DFT results

| formula | symmetry | case | functional | result | measured |
|---|---|---|---|---|---|
| Rb3CoF6 | No. 14 | - | r2SCAN+U | calculated density 3.90 g/cm³; E_compound − E_competing phases -14 meV per atom | - |
| Na13Zn4As3 | No. 187 | - | DFT-PBE | calculated density 2.31 g/cm³; crystal binding energy relative to isolated atoms 1.57 eV/atom; N(E_F) 0.23 per eV per atom | - |
| Hf5TaTe2S | Amm2 | - | DFT-PBE | enthalpy of formation -0.45 eV/atom | - |
| K2FeAuCl6 | No. 14 | - | r2SCAN+rVV10 | net magnetic moment μ 0.00 μB per atom | - |
| CoMnAsO6 | No. 102 | - | DFT-PBE | enthalpy of formation -1.25 eV/atom | - |
| Zr2Bi | Pmmn | - | DFT-PBE | net magnetic moment μ 0.00 μB per atom | - |
| GeH2As2O8·H2O | No. 1 | - | r2SCAN+rVV10 | enthalpy of formation -1.32 eV/atom | - |
| Hf5Sn2Te2Se10 | No. 6 | non-spin-polarized | r2SCAN+rVV10 | V/N 27.5 A^3/atom | - |
| BaMg4Ge3 | No. 123 | - | DFT (r2SCAN) | enthalpy of formation -0.49 eV/atom | - |
| CsLi2BP2 | No. 139 | - | DFT (r2SCAN) | enthalpy of formation -0.60 eV/atom | - |
| Gd7Ni2B4C7 | No. 139 | - | DFT (r2SCAN) | V/N 14.2 A^3/atom | - |
| La2CuTiO6 | No. 14 | - | DFT (r2SCAN) | average voltage vs. Li down to 0.05 V 0.93 V; specific capacity Q for Li at potentials ≥ 0.05 V 331 mAh/g; volume change on Li uptake down to 0.05 V 48 % | - |
| Sr2CrRuO6 | No. 164 | - | DFT (r2SCAN) | V/N 12.1 A^3/atom | - |
| ordered Hg0.5Cd0.5S | No. 115 | - | DFT (r2SCAN) | enthalpy of formation -0.50 eV/atom | - |
| Sr2CaSnS4 | No. 10 | - | DFT (r2SCAN) | V/N 25.9 A^3/atom | - |
| chalcopyrite MgSiP2 | No. 122 | - | hybrid DFT (HSE06) | computed minimum direct band gap 2.00 eV; calculated density 2.28 g/cm³; E_compound − E_competing phases -68 meV per atom | band gap = 2.2 eV, density = 2.3 g/cm³ (chalcopyrite, 298 K, X-ray) |
| Rb2NbVBr6 | No. 164 | - | r2SCAN+rVV10 | V/N 29.7 A^3/atom | - |
| Lu3Pt5Sn2 | No. 194 | - | DFT (r2SCAN) | calculated density 14.82 g/cm³; E_compound − E_competing phases 91 meV per atom; crystal binding energy relative to isolated atoms 5.83 eV/atom; N(E_F) 0.37 per eV per atom | - |
| SrCrSb | No. 129 | - | r2SCAN+rVV10 | V/N 27.2 A^3/atom | - |
| tetragonal double perovskite Sr2GaSbO6 | - | - | DFT-PBE | V/N 12.7 A^3/atom | - |
| ordered SmMg3.25Cd0.75Ni | No. 10 | - | DFT (r2SCAN) | enthalpy of formation -0.18 eV/atom | - |
| Cr2NbO6 | No. 149 | - | DFT-PBE | enthalpy of formation -2.11 eV/atom | - |
| Rb2AgAuI6 | No. 139 | - | hybrid DFT (HSE06) | computed band-gap energy 0.77 eV | - |
| FeCrF6 | No. 148 | - | DFT-PBE | maximum local moment m_max 3.83 μB; magnetization 0.22 T; magnetic energy difference ΔE = E_other − E_FM (lowest-energy other order) -128.3 meV per magnetic atom | - |